First-principles data

| formula | symmetry | system | method | remark | volume per atom [A^3/atom] | lab value |
|---|---|---|---|---|---|---|
| V3Nb3Ge2Si | P-62m | under 5 GPa pressure | CHGNet 0.3.0 (machine-learned potential) | - | 15 | - |
| SrAg3 | R-3m | - | r²SCAN+SOC | - | 25 | - |
| chalcopyrite CuBS2 | - | (100) in-plane biaxial strain of +0.8% | hybrid DFT (HSE06) | - | 14 | - |
| C14H8ClNO2 | P212121 | - | r²SCAN+D4 | - | 10 | volume = 10.99 Å³/atom (294 K, diffraction) |
| AlPO4 | P6222 | - | DFT (PBEsol) | - | 14 | AlPO4 (P3221): volume = 12.88 Å³/atom (298 K, diffraction) |
| VReSe3Te | Pm | (001) in-plane biaxial strain of -1% | r²SCAN+D3(BJ) | - | 21 | - |
| Nb3Ni4 | I4/mmm | (110) in-plane biaxial strain of -1.5% | DFT (r2SCAN) | - | 14 | - |
| Hf3FeCo2 | P-3m1 | - | DFT (PBEsol) | - | 15 | - |
| Co5Cu3 | R-3m | (0001) in-plane biaxial strain of +1.5% | EAM (force field) | - | 12 | - |
| SeS2 | P63/mmc | - | rev-vdW-DF2 | - | 21 | - |
| Ti6Al2O | P-3m1 | - | DFT (PBEsol) | - | 15 | - |
| W2Co3Ag3 | Amm2 | - | DFT-LDA | - | 14 | - |
| AgBiTe2 | I-42d | - | DFT (PBEsol) | - | 37 | AgBiTe2 (P-3m1): volume = 29.89 Å³/atom (diffraction) |
| AgTeS2 | Pmn21 | -1% biaxial strain in the (010) plane | hybrid DFT (HSE06) | - | 25 | - |
| Co4RhNi | P-6m2 | - | r²SCAN+rVV10 | - | 11 | - |
| Ga6P2NSb3 | P3m1 | - | SevenNet-0 (machine-learned potential) | - | 24 | - |
| Sc8AsP3Se4 | R-3m | - | hybrid DFT (HSE06) | - | 20 | - |
| ZrZnPbAl | Pmmm | (001) in-plane biaxial strain of -1.6% | DFT (r2SCAN) | - | 19 | - |
| Rb2TaSBr5 | I4mm | - | hybrid DFT (HSE06) | - | 34 | - |
| Ti2CrPt9 | P4/mmm | - | MACE-MPA-0 (machine-learned potential) | - | 15 | - |
| Ca3RuS6 | R-3c | - | DFT (PBEsol) | - | 21 | - |
| MnPtAu2 | P4/mmm | - | PET-OMat-S (machine-learned potential) | not the ground state | 16 | - |
| Pt2Cu3Ga2 | R3m | -1.5% uniaxial deformation along [0001] | PET-OMat-S (machine-learned potential) | - | 14 | - |
| MgCdZn2O4 | Pm | (010) in-plane biaxial strain of +1% | MACE-MPA-0 (machine-learned potential) | - | 14 | - |
| CuTiNS | R-3m | under 8 GPa pressure | PET-OMat-S (machine-learned potential) | - | 12 | - |
| Zn3Hg2S4Se | I-4m2 | - | Stillinger-Weber (force field) | - | 22 | - |
| TiSn3S8 | P3m1 | - | PET-OMat-S+D3(BJ) (machine-learned potential) | - | 22 | - |
| MoRu6Co | Cmm2 | -0.8% uniaxial deformation along [010] | DFT (r2SCAN) | - | 13 | - |
| Ga3AlN2As2 | Pm | -1% biaxial strain in the (001) plane | DFT (PBEsol) | - | 16 | - |
| Ca2FeCuO4 | C2/m | under 4.5 GPa pressure | rigid-ion Morse (force field) | doubtful: it relaxed to a cell whose proportions differ from the given one's by over 8% | 12 | - |
| Cs4Au2AsP | Amm2 | -1.6% uniaxial deformation along [100] | DFT (r2SCAN) | - | 36 | - |
| C24H16 | P21 | under 4 GPa pressure | CHGNet 0.3.0+D3(BJ) (machine-learned potential) | doubtful: it relaxed to a cell whose proportions differ from the given one's by over 8% | 7 | C24H16 (P21) at ambient pressure: volume = 9.31 Å³/atom (293 K, diffraction) |